rhombohedral CoPd$_{5}$Pt (R3m, No. 160) was studied in PBEsol, where its magnetic moment per atom equals 0.4 μB per atom.
Co4Au5 (I4/mmm) (spins alternating (001) planes) was studied in PBEsol+SOC, where its magnetic moment per atom equals 0.0 μB per atom.
Within WC, cubic Fe$_{4}$GaSc (F$\bar{4}$3m, No. 216) (spins tetrahedral) is found to have a magnetic moment per atom of 0.0 μB per atom.
Within LDA, hexagonal FeO (P6$_{3}$/mmc, No. 194) is found to have a magnetic moment per atom of 2.0 μB per atom.
Within r²SCAN, Co2AgCu (R-3m) (spins parallel) is found to have a magnetic moment per atom of 0.9 μB per atom.
Within r²SCAN, rhombohedral Co$_{2}$Ga$_{4}$IrPd (R$\bar{3}$m, No. 166) is found to have a magnetic moment per atom of 0.3 μB per atom.
Within r2SCAN+D3(BJ), monoclinic HfSe$_{4}$V (P2$_{1}$/m, No. 11) (spins ferromagnetic) is found to have a magnetic moment per atom of 0.2 μB per atom.
tetragonal Fe$_{2}$InSi (P4/mmm, No. 123) was studied in PBEsol+SOC, where its magnetic moment per atom equals 0.4 μB per atom.
orthorhombic AuCsTe$_{3}$U (Cmcm, No. 63) (+1.2% biaxial strain in the (010) plane) was studied in r²SCAN, where its magnetic moment per atom equals 0.3 μB per atom.
Ni4AuIn (C2/m) (on the lattice of Pd4AuIn) was studied in r²SCAN, where its magnetic moment per atom equals 0.4 μB per atom.
Within MS0, rhombohedral BiCo$_{2}$O$_{6}$Sb (R$\bar{3}$, No. 148) (spins ferromagnetic) is found to have a magnetic moment per atom of 0.6 μB per atom.
Ir2CoNiAl4 (P4mm) was studied in LDA (VWN), where its magnetic moment per atom equals 0.0 μB per atom.
Within revTPSS, cubic Fe$_{2}$MnNi (Fm$\bar{3}$m, No. 225) (on the lattice of Fe2MnPt) is found to have a magnetic moment per atom of 2.4 μB per atom.
CaCrF5 (Immm) was studied in PBEsol (remark: doubtful: it relaxed to a cell whose proportions differ from the given one's by over 8%), where its magnetic moment per atom equals 0.0 μB per atom.
MnS2 (P-3m1) (+3.6% biaxial strain in the (0001) plane) was studied in r2SCAN+rVV10, where its magnetic moment per atom equals 1.0 μB per atom.
Within rev-vdW-DF2, orthorhombic Fe$_{3}$MnNi$_{3}$Pd (Imm2, No. 44) is found to have a magnetic moment per atom of 1.6 μB per atom.
monoclinic F$_{6}$NiTa (C2/m, No. 12) was studied in LDA, where its magnetic moment per atom equals 0.1 μB per atom.
monoclinic C$_{2}$CrHfN$_{2}$Ti$_{2}$ (Cm, No. 8) (Cm order with 54% unlike pairs) was studied in PBEsol, where its magnetic moment per atom equals 0.2 μB per atom.
CoNi3 (P-6m2) (+1.5% biaxial strain in the (0001) plane) was studied in PBEsol, where its magnetic moment per atom equals 0.9 μB per atom. Experimentally, unstrained CoNi3 (alloy, Fm-3m) has a saturation moment per atom of 0.9625 μB (magnetic induction).
Within r²SCAN, tetragonal Y2MnZn4Ga3 (P-4m2) is found to have a magnetic moment per atom of 0.4 μB per atom.
Within r²SCAN, monoclinic AmS$_{2}$ (P2$_{1}$/m, No. 11) (remark: not the ground state) is found to have a magnetic moment per atom of 0.0 μB per atom.
Cu3Au-type Ni$_{3}$Pt (+2% biaxial strain in the (111) plane) was studied in PBEsol, where its magnetic moment per atom equals 0.6 μB per atom. Experimentally, unstrained Ni3Pt (Cu3Au type (L1_2), ordered, Pm-3m) has a saturation moment per atom of 0.38 μB (annealed, ordered; extrapolated to 0 K).
trigonal S$_{4}$Sn$_{3}$Te$_{4}$V (P3m1, No. 156) was studied in rVV10, where its magnetic moment per atom equals 0.1 μB per atom.
tetragonal Co$_{3}$NbSi$_{2}$ (P4/mmm, No. 123) was studied in GAM, where its magnetic moment per atom equals 0.2 μB per atom.